Simulation summary

Task: estimate the rSCAN result for Ba4PBiO (I4mm) (+1.5% shear strain between [100] and [001]).
Answer: calculated electronic band gap 0.8 eV

Q: What does RS-DDH give for Cu₂TeI₆ (R-3, no. 148)?
A: The calculated electronic band gap is 2.1 eV.

Q: What does hybrid DFT (HSE06) give for Ce₄Mn₄Si₃Ge (I4mm, no. 107)?
A: The calculated electronic band gap is 0.0 eV.

Task: estimate the DFT (LDA) result for ScAlO₃ (Pmn2₁, no. 31).
Answer: calculated electronic band gap 3.4 eV

Q: What does hybrid DFT (HSE06) give for KRb₃SeSO₆ (P3m1, no. 156)?
A: The calculated electronic band gap is 5.6 eV.

Q: What does DD-r2SCANH give for Ba₃SiSe₃SO (Cm, no. 8)?
A: The calculated electronic band gap is 4.3 eV.

Q: What does vdW-DF3-opt2 give for HfZr₂ (P6/mmm, no. 191)?
A: The calculated electronic band gap is 0.0 eV.
In experiments on HfZr2 (phase not stated), the band gap is 0 eV (a metal, no gap).

Q: What does hybrid DFT (HSE06) give for B₄P₃N (Imm2, no. 44) ((010) plane strained biaxially by +2%)?
A: The calculated electronic band gap is 0.9 eV.

Task: estimate the DSH result for Sn₂Cd₃STe₄ (R3m, no. 160).
Answer: calculated electronic band gap 0.9 eV

Task: estimate the hybrid DFT (HSE06) result for Sc₃Au₂Pt (P4/mmm, no. 123).
Answer: calculated electronic band gap 0.0 eV

Task: estimate the rVV10 result for In₄TeSeS₂ (Cm, no. 8) (remark: doubtful: the gap is so narrow that the bands may be crossed or inverted).
Answer: calculated electronic band gap 0.1 eV

Task: estimate the DFT-PBEsol result for AgI (Fm-3m).
Answer: calculated electronic band gap 0.4 eV
Experiment gives AgI (phase not stated) a band gap of 2.82 eV.

Q: What does DFT (LDA) give for CuInCl4 (I-4)?
A: The calculated electronic band gap is 1.2 eV.

Q: What does hybrid DFT (HSE06) give for MgZnO₂ (I4₁/amd, no. 141) (under an applied pressure of 7.5 GPa)?
A: The calculated electronic band gap is 4.0 eV.
Experimentally, Mg0.5Zn0.5O (alloy) has a band gap of 4.5 eV (film).

Q: What does BEEF-vdW give for GaAl₂N₃ (Imm2, no. 44) (under an applied pressure of 6 GPa)?
A: The calculated electronic band gap is 3.4 eV.
In the lab, GaAl2N3 (alloy, P63mc) shows a band gap of 4.87 eV (film, optical transmittance and reflectance).

Task: estimate the DFT-PBEsol result for wolframite-type ZnMoO₄ (+1.5% [001] uniaxial strain).
Answer: calculated electronic band gap 2.2 eV
In experiments on unstrained ZnMoO4 (P2/c), the band gap is 3.17 eV (powder, diffuse reflectance).

Q: What does hybrid DFT (HSE06) give for CuBC₄N₄ (P-43m, no. 215) ((111) plane strained biaxially by +2.4%)?
A: The calculated electronic band gap is 4.8 eV.

Q: What does evGW0@r2SCAN give for KPH2 (Imm2)?
A: The calculated electronic band gap is 4.5 eV.

Task: estimate the DFT-PBEsol result for Cu₂Ga₂Se₃S (C2, no. 5).
Answer: calculated electronic band gap 0.3 eV
Measurements on CuGaS0.5Se1.5 (alloy, I-42d) find an optical gap of 1.67 eV (absorption).

Q: What does rev-vdW-DF2 give for Ti₂ZrC (C2/m, no. 12)?
A: The calculated electronic band gap is 0.0 eV.

Task: estimate the HSEsol result for Au₂Al (I4/mcm, no. 140) (in the Au₂In lattice).
Answer: calculated electronic band gap 0.0 eV
Experimentally, unstrained Au2Al (phase not stated) has a band gap of 0 eV (metallic, no gap).

Task: estimate the DFT (LDA) result for Cs₂BaCd₂O₄ (C2/m, no. 12).
Answer: calculated electronic band gap 1.4 eV

Task: estimate the hybrid DFT (HSE06) result for CsK₂ScP₂O₈ (P-3m1, no. 164) (-1.2% [11-20] uniaxial strain).
Answer: calculated electronic band gap 6.3 eV

Task: estimate the mBJ result for Mg₂ZnO₃ (Pmmm, no. 47).
Answer: calculated electronic band gap 4.3 eV